Simulation summary

| compound | symmetry | expt. | method | result |
|---|---|---|---|---|
| tetragonal K2 O1 P2 Sc2 | I4/mmm | - | r²SCAN | electron mass m* in the basal (ab) plane 0.24 m₀ |
| C12H8N2O5 | C2/c | - | r2SCAN+rVV10 | electron effective mass along c 1.6 m₀; conduction-band effective mass along the bc-plane normal 6.8 m₀; electron effective mass along b 21 m₀ |
| triclinic Co1 Fe3 Mn2 O24 P6 | P1 | - | r2SCAN+U | conduction-band effective mass 19° off the ac-plane normal 4.5 m₀; conduction-band effective mass along a 8.0 m₀ |
| monoclinic As1 Bi1 Se3 | P21/m | - | r2SCAN+rVV10 | electron effective mass along b 0.14 m₀; electron effective mass in a direction tilted 5 degrees from the perpendicular to the ab plane 0.35 m₀; electron mass 5° off the a-axis 0.53 m₀ |
| KLi2CuF8 | P-1 | - | r²SCAN | me* along [11−1] 6.6 m₀ |
| Hg2TcBr8 | C2/m | - | r2SCAN+rVV10 | electron mass 12° off the a-axis 14 m₀; electron effective mass along b 16 m₀; electron effective mass in a direction tilted 12 degrees from the perpendicular to the ab plane 21 m₀ |
| hexagonal diamond Si | P63/mmc | Si (Fd-3m): electron mass 0.26 mₑ (a conductivity mass); Si (phase not stated): electron mass 0.19 m_e (light electrons (smaller of two masses)) | r²SCAN | electron mass m* in the basal (ab) plane 0.20 m₀; electron effective mass along c 1.1 m₀ |
| monoclinic Cu2 S1 Se1 Te1 Zr1 | C2/m | - | r²SCAN | electron effective mass along b 0.44 m₀; me* (12° from a*) 1.2 m₀; effective mass mn* for electrons 12° away from the c axis 3.8 m₀ |